Computed values

compound & space group & case & theory & volume per atom [Å³/atom] & experimental value \\
\hline
hexagonal KSnSb & P63mc, No. 186 & - & PET-OMAD-S (machine-learned potential) & 36 & volume 35.89 Å³/atom (diffraction) \\
orthorhombic Sr2Ca2As2O & Cmm2, No. 35 & 2/2 SL & MACE-MPA-0+D3(BJ) (machine-learned potential) & 25 & - \\